Cu3GaS4 (I-42m) by r2SCAN+rVV10 -> net spin moment 0.00 μ_B/atom
(010) Nd3SbSe2 surface (Immm) by RPBE -> RPBE adsorption energy of N 0.84 eV
hcp Hf (P63/mmc), (0001) surface by DFT (r2SCAN) (remark: on (0001), with the saddle 0.46 eV below the gas) -> dissociative adsorption barrier of gas-phase H2O (r2SCAN) 0.00 eV
perovskite O3VY (Pnma) by r2SCAN+U+rVV10 -> ΔHf -3.30 eV per atom
(01-18) AlGeO2 surface (R-3m) by DFT (r2SCAN) -> specific surface energy 0.81 J/m2
potassium nickel germanide KNi2Ge2 (I4/mmm) by DFT (r2SCAN) -> volume per atom 20.2 Å^3/atom
barium gallium oxide Ba2Ga6O11 (Pnnm) by hybrid DFT (HSE06) -> computed bandgap energy 4.56 eV
uranium cobalt germanide UCo2Ge2 (I4/mmm) by DFT (r2SCAN) -> volume per atom 16.0 Å^3/atom [experimental value: volume = 15.81 Å³/atom (diffraction)]
barium tantalum oxide Ba3Ta2O7 (I4/mmm) by DFT (r2SCAN) -> D_calc 8.15 g cm⁻³, signed distance to the hull of all other phases (positive above) 43 meV atom⁻¹, cohesive energy of the solid 6.56 eV per atom, D(EF) 0.23 per eV per atom
P2Se6Sr2 (P21/c) by HSE06 with spin-orbit coupling where it matters, at 300 K -> density of states effective mass of holes calculated with the HSE06 hybrid functional 2.19 m_e
hafnium copper germanide Hf2CuGe2 (C2/m) by DFT (r2SCAN) -> D_calc 11.25 g cm⁻³, signed distance to the hull of all other phases (positive above) 21 meV atom⁻¹, cohesive energy of the solid 5.46 eV per atom, D(EF) 0.37 per eV per atom
calcium telluride CaTe3 (P-421m) by DFT (r2SCAN) -> ΔHf -0.77 eV per atom
pyrite-type NiS2 (Pa-3) by DFT (r2SCAN) -> net spin moment 0.00 μ_B/atom
niobium cobalt arsenide NbCoAs (Pnma) by DFT-PBEsol -> volume per atom 13.6 Å^3/atom
BaCdAs2O7 (P-1) by r2SCAN+rVV10 -> volume per atom 14.3 Å^3/atom
barium neodymium zinc oxide BaNd2ZnO5 (I4/mcm) by r2SCAN+rVV10 -> volume per atom 14.6 Å^3/atom [experimental value: volume = 14.72 Å³/atom (diffraction)]
titanium tungsten boride TiW3B4 (Amm2) by DFT (r2SCAN) -> D_calc 12.99 g cm⁻³, signed distance to the hull of all other phases (positive above) 5 meV atom⁻¹, cohesive energy of the solid 7.27 eV per atom, D(EF) 0.40 per eV per atom
Nb3Ag2 intermetallic (I4/mmm), (001) surface by DFT (r2SCAN) -> r²SCAN ΔE_ads(H) -0.44 eV, r²SCAN ΔE_ads(Cl) -1.69 eV, r2SCAN adsorption energy of H relative to that of Cl 1.25 eV
calcium polonide (Fm-3m) by hybrid DFT (HSE06) -> computed bandgap energy 2.08 eV
N4O2Ti9 (C2/m) by DFT (r2SCAN) -> ΔHf -1.85 eV per atom
(101) β-PdZn surface (P4/mmm) by DFT (r2SCAN) -> specific surface energy 1.34 J/m2
silver scandium hafnium nitride AgSc7Hf16N16 (Fmmm) by DFT (r2SCAN) -> volume per atom 14.1 Å^3/atom
sulvanite Cu3NbS4 (P-43m) by r2SCAN+rVV10 -> ΔHf -0.70 eV per atom
lithium copper zirconium telluride LiCuZrTe3 (C2/m) by hybrid DFT (HSE06) -> computed bandgap energy 0.73 eV